{"compound": "ordered Hf0.5Ti0.5Ge0.5Si1.5", "space_group": "#5", "method": "PET-OMat-S (machine-learned potential)", "volume [Å³/atom]": 15.7}
{"compound": "ordered In0.75Al0.25N", "space_group": "#12", "system": "uniaxially strained by +1% along [001]", "method": "GFN1-xTB (tight binding)", "volume [Å³/atom]": 13.4}
{"compound": "InBNP", "space_group": "#156", "method": "PBEsol", "volume [Å³/atom]": 13.7}
{"compound": "NiAs-type PtSb", "method": "r2SCAN", "volume [Å³/atom]": 20.9, "observed": "volume 20.10 Å³/atom (diffraction)"}
{"compound": "In3AlP3Bi", "space_group": "#38", "method": "PET-OMat-S (machine-learned potential)", "remark": "doubtful: it relaxed to a cell whose proportions differ from the given one's by over 8%", "volume [Å³/atom]": 24.7}
{"compound": "Nb", "space_group": "Fm-3m", "method": "PBE", "volume [Å³/atom]": 18.7, "observed": "Nb (Im-3m): volume 18.07 Å³/atom (diffraction)"}
{"compound": "TiMo5", "space_group": "#123", "system": "uniaxially strained by -2% along [100]", "method": "CHGNet 0.3.0 (machine-learned potential)", "volume [Å³/atom]": 15.8}
{"compound": "SnGe2Se3", "space_group": "#164", "method": "PET-MAD-S 1.6 (machine-learned potential)", "volume [Å³/atom]": 24.0}
{"compound": "NiCu5Al2", "space_group": "#166", "method": "PBE", "volume [Å³/atom]": 12.2}
{"compound": "IrMoO5", "space_group": "#38", "method": "PBEsol", "volume [Å³/atom]": 12.9}
{"compound": "AgCu2Al", "space_group": "#216", "system": "pressurized to 3 GPa", "method": "PBE", "volume [Å³/atom]": 13.7}
{"compound": "hcp Cd", "space_group": "#194", "method": "MACE-MPA-0 (machine-learned potential)", "volume [Å³/atom]": 23.0, "observed": "volume 21.59 Å³/atom (diffraction)"}
{"compound": "GeV4C4Sn", "space_group": "Imm2", "method": "PBEsol", "volume [Å³/atom]": 13.8}
{"compound": "RbAgI2", "space_group": "P-3m1", "system": "at 4 GPa", "method": "WC", "volume [Å³/atom]": 31.8}
{"compound": "IrRh2Al3", "space_group": "#12", "system": "-1.2% isotropic strain within the (001) plane", "method": "PET-OMat-S (machine-learned potential)", "volume [Å³/atom]": 13.4}
{"compound": "CoPt2Cu", "space_group": "#166", "method": "PET-OMat-S (machine-learned potential)", "volume [Å³/atom]": 13.8}